We ran DFT (r2SCAN) on NaBa4Ga2B8O18Br3 [P42nm] and found that its hydrostatic charge constant (d_h) is 1.8 pC/N, its minimum principal piezoelectric strain coefficient for a field along the polar axis is -0.5 pC/N, its maximum shear piezoelectric coefficient is 3.0 pC/N and its k²_max (thickness-shear mode) is 0.5 %.
When HfZr2TiO8 [P-1] is calculated with DFT (r2SCAN), the V/N is 10.7 Å3/atom.
We ran DFT (r2SCAN) on BiRhO3 [Pnma] and found that its calculated direct gap E_g^dir is 0.89 eV.
We ran r2SCAN+rVV10 on HgCdBr4 [R-3m] and found that its bulk modulus B_0 is 21 GPa.
We ran DFT (r2SCAN) on the (3-1-24) facet of NaLaFe6Pt2Sb24 [R-3] (no spin) and found that its γ_surf is 0.98 J m-2.
When cinnabar mercuric telluride is calculated with DFT (r2SCAN), the V/N is 32.8 Å3/atom. When HgTe (F-43m) is measured, the volume is 34.01 Å³/atom (diffraction).
When WReB4 [Pmmn] is calculated with DFT (r2SCAN), the net spin moment is 0.00 μ_B/atom.
When MgGeTeO6 [P42nm] (temperature: 300) is calculated with hybrid DFT (HSE06), the κ_L along c at 300 K (HSE06, phonon BTE) is 27.07 W/mK.
When KLuMg6Se4S4 [P-3m1] (temperature: 300) is calculated with DFT (r2SCAN), the lattice thermal conductivity along the most conductive direction at 300 K (BTE, r2SCAN) is 10.56 W/mK, the average lattice thermal conductivity κ_L at 300 K without isotope scattering (Boltzmann transport equation, r2SCAN) is 8.04 W/mK, the 4ph scattering rate Γ_4ph normalised by the total rate for heat-carrying modes at 300 K (BTE with r2SCAN force constants) is 12.0 %, the thermal-conductivity-weighted median phonon mean free path at 300 K from r2SCAN BTE calculations is 31.7 nm, the κ_L along a at 300 K (BTE, r2SCAN) is 10.56 W/mK and the r2SCAN lattice thermal conductivity κ_L in the b direction at 300 K from the phonon Boltzmann equation is 10.56 W/mK.
When Hf2SnO6 [P21/c] is calculated with DFT (r2SCAN), the density ρ is 9.02 g/cm^3, the E_hull (compound itself excluded from the hull) is 36 meV/atom and the cohesion energy is 6.79 eV per atom.
When LiGa2SnSb [P-4m2] is calculated with DFT (r2SCAN), the V/N is 24.5 Å3/atom.
We ran DFT-PBEsol on Th3PaC4 [I4/mmm] and found that its density ρ is 11.30 g/cm^3, its E_hull (compound itself excluded from the hull) is 33 meV/atom and its Fermi-level density of states is 0.62 per eV per atom.